Simulation summary

tetragonal ordered Hf0.875Zr0.125O2 in I-4m2, no. 119
functional: DD-r²SCANH with spin-orbit coupling
calculated E_g: 7.00 eV

orthorhombic CdBe2S3 in Fdd2, no. 43
functional: G0W0 with spin-orbit coupling
calculated E_g: 4.56 eV

tetragonal Ta5Se2 in I4/mmm, no. 139
functional: rev-vdW-DF2
calculated E_g: 0.00 eV

triclinic Al24TiB7N32 in P1, no. 1
functional: HSE06
calculated E_g: 2.65 eV

HgGa2S2 in R-3m
functional: HSE06
calculated E_g: 1.56 eV

cubic yttria, no spin
functional: r²SCAN
calculated E_g: 4.66 eV
experimental value: Y2O3 (Ia-3): band gap 5.6 eV (approximate)

orthorhombic TaWB in Ima2, no. 46
functional: r²SCAN
calculated E_g: 0.00 eV

cubic TiSiO4 (titanium orthosilicate) in F-43m, no. 216
functional: HSE06
calculated E_g: 5.95 eV

SrCa23Ti4O32 in Cmmm
functional: r²SCANh
calculated E_g: 4.88 eV

tetragonal Zn2GeSe4 in I-4, no. 82
functional: HSE06
calculated E_g: 2.01 eV

Ne63Li in Fm-3m
functional: r²SCAN
calculated E_g: 1.57 eV

orthorhombic CaC2O4 (calcium oxalate) in Pmna, no. 53
functional: HSE06
calculated E_g: 4.93 eV

KLaW2O8 in C2/m
functional: HSE06
calculated E_g: 5.24 eV

rhombohedral Sr3Nb2O8 in R-3m, no. 166
functional: HSE06
calculated E_g: 5.82 eV

Tl4P2O7 in P-3m1
functional: HSE06
calculated E_g: 3.47 eV

hexagonal La3CuGeSe7 in P6_3, no. 173
functional: HSE06
calculated E_g: 2.15 eV
experimental value: band gap 2.0 eV (hexagonal, approximate value)

orthorhombic Sm4O4Se3 in Amm2, no. 38
functional: r²SCAN+rVV10
remark: 4f levels left out
calculated E_g: 1.62 eV
experimental value: band gap 1.9 eV (diffuse reflectance)

HoNbO4 in C2/c
functional: HSE06
remark: 4f levels left out
calculated E_g: 5.23 eV
experimental value: band gap 4.93 eV (monoclinic fergusonite, powder, UV-vis diffuse reflectance)

double perovskite Ba2YSbO6 in Fm-3m
functional: evGW0
calculated E_g: 6.69 eV

Li2SrSnSe4 in I-42m
functional: DD-r²SCANH with spin-orbit coupling
calculated E_g: 3.15 eV

trigonal TlGa32Al15O72 in P3, no. 143
functional: r²SCAN
calculated E_g: 3.81 eV

rhombohedral MgSn3Br8 in R-3m, no. 166
functional: r²SCAN+rVV10
calculated E_g: 2.38 eV

luzonite-type In3GaAs4 in P-43m
functional: HSE06
calculated E_g: 0.50 eV
experimental value: In0.75Ga0.25As (alloy, F-43m): band gap 0.57 eV (12 K, band-to-band photoluminescence peak)

antiperovskite Cr3GaN, no spin
functional: r²SCAN
calculated E_g: 0.00 eV

Li3ScI6 in C2
functional: r²SCAN+rVV10
calculated E_g: 2.58 eV

monoclinic Ga11AlSi36C36N12 in Cm, no. 8
functional: HSE06
calculated E_g: 3.59 eV

trigonal MgAl2C2 in P-3m1, no. 164
functional: r²SCAN
calculated E_g: 0.83 eV

wolframite-type ferric vanadate
functional: HSE06
calculated E_g: 2.93 eV
experimental value: FeVO4 (P-1): optical gap 2.1 eV

In3AlP4 in P-4m2
functional: HSE06
calculated E_g: 1.89 eV
experimental value: In3AlP4 (alloy, P63mc): band gap 2.05 eV (nanostructure, 300 K, cathodoluminescence)

tetragonal ordered ZnGa1.875Al0.125GeN4 in I-4, no. 82
functional: r²SCANh
calculated E_g: 2.97 eV

tetragonal BaPtGe3 in I4mm, no. 107
functional: r²SCAN
calculated E_g: 0.00 eV

triclinic Ba7BiW8O32 in P1, no. 1
functional: B3LYP
calculated E_g: 1.92 eV